Simulation summary

Task: estimate the r2SCAN meta-GGA result for MgCoNi in Cmcm.
Answer: volume 13.1 Å³ per atom

Q: What does r2SCAN meta-GGA give for barium metaniobate (BaNb2O6) in Pbam?
A: The volume is 13.9 Å³ per atom.
Experiment gives BaNb2O6 (P21/c) a volume of 13.86 Å³/atom (diffraction).

Task: estimate the DFT (PBE) result for LaTiTaO6 in P-31c.
Answer: volume 13.8 Å³ per atom

Task: estimate the r2SCAN meta-GGA result for lithium fluorosilicate (Li2SiF6) in P4_2/m.
Answer: volume 11.1 Å³ per atom

Q: What does r²SCANh give for SrZn2N2 in P-3m1?
A: The volume is 13.3 Å³ per atom.

Q: What does r²SCAN+rVV10 give for CsNi8Bi8 in P422?
A: The volume is 23.8 Å³ per atom.

Q: What does r2SCAN meta-GGA give for Cs2MnP2 in Ibam?
A: The volume is 33.9 Å³ per atom.

Q: What does r²SCANh give for BaBiO2Cl in Cmcm?
A: The volume is 22.0 Å³ per atom.